Calculations on layered NbLiO2 (biaxially strained by +1% in the (0001) plane) with DFT (PBE) yield a lattice parameter along the a axis of 2.948 Å and a lattice parameter c of 10.48 Å. In the lab, unstrained NbLiO2 (P63/mmc) shows a = 2.9, c = 10.46 Å (experimental value quoted from earlier work).
Calculations on Sc substituting for Y in elpasolite Rb2NaYF6 [Fm-3m] (1 in 4) with DFT (r2SCAN) yield a lattice parameter along the a axis of 8.760 Å and an avg. dopant–NN distance (6 neighbors) of 2.032 Å.
With PBE+D3(BJ), we obtain for AlVSe2S2 [Pm] a lattice parameter along the a axis of 5.752 Å, a lattice parameter b of 3.293 Å, a lattice parameter c of 6.024 Å, a ρ_calc of 4.366 g/cm3, a nearest-neighbor distance averaged over all atoms of 2.378 Å and a β angle of the conventional unit cell of 90.53 deg.
With DFT (PBE), we obtain for an O_N center (site 1 of 8) in Ge5HfN8 [Pm, #6] (site fraction 1/16) a lattice parameter along the a axis of 8.133 Å, a lattice parameter b of 3.187 Å, a lattice parameter c of 8.279 Å, an avg. dopant–NN distance (3 neighbors) of 1.962 Å and a relative change in volume per atom of 1.499 %.
With DFT (PBEsol), we obtain for In substituting for Sn (site 1 of 4) in Sn4Ge9Si3 [P3m1] (25% In) a lattice parameter along the a axis of 4.098 Å, a lattice parameter c of 27.47 Å, an avg. dopant–NN distance (4 neighbors) of 2.634 Å and a relative change in volume per atom of -0.308 %.
Calculations on NiPdSi2 [Pmn21, #31] with DFT (PBEsol) yield a lattice parameter along the a axis of 3.388 Å, a lattice parameter b of 5.367 Å, a lattice parameter c of 5.831 Å, a ρ_calc of 6.930 g/cm3, a nearest-neighbor distance averaged over all atoms of 2.333 Å and a shortest nearest-neighbor distance of 2.332 Å.
Calculations on WKN2F [Pmmm, #47] with DFT (LDA) yield a lattice parameter along the a axis of 3.917 Å, a lattice parameter b of 3.919 Å and a lattice parameter c of 4.142 Å.
With DFT (PBEsol), we obtain for Al2InN3 [P3m1, #156] a lattice parameter along the a axis of 3.243 Å and a lattice parameter c of 15.89 Å.
With PBE+D3(BJ), we obtain for As substituting for Se in NbSSe [P-3m1] (1 in 8) a lattice parameter along the a axis of 3.361 Å, a lattice parameter c of 12.12 Å, an avg. dopant–NN distance (3 neighbors) of 2.634 Å and a relative change in volume per atom of -0.663 %.
Calculations on SnSSe [P-3m1, #164] with PBE+D3(BJ) yield a lattice parameter along the a axis of 3.754 Å, a lattice parameter c of 23.62 Å, a ρ_calc of 5.293 g/cm3, a nearest-neighbor distance averaged over all atoms of 2.642 Å and an average spacing between adjacent layers of 5.906 Å.
Calculations on a Zn_Al center (site 3 of 4) in AlAg [P3m1, #156] (x_Zn = 25%) with DFT (PBEsol) yield a lattice parameter along the a axis of 2.905 Å, a lattice parameter c of 17.63 Å, an avg. dopant–NN distance (12 neighbors) of 2.804 Å and a relative change in volume per atom of -1.436 %.
With DFT (r2SCAN), we obtain for Al substituting for Sn in SnGeTe2 [Cm] (1 in 9) (remark: doubtful: the cells may differ in a second way, such as a distortion that only some of them made, so their differences needn't come from the stated change) a lattice parameter along the a axis of 7.911 Å, a lattice parameter b of 4.301 Å, a lattice parameter c of 7.531 Å, an avg. dopant–NN distance (6 neighbors) of 3.024 Å and a relative change in volume per atom of -1.597 %.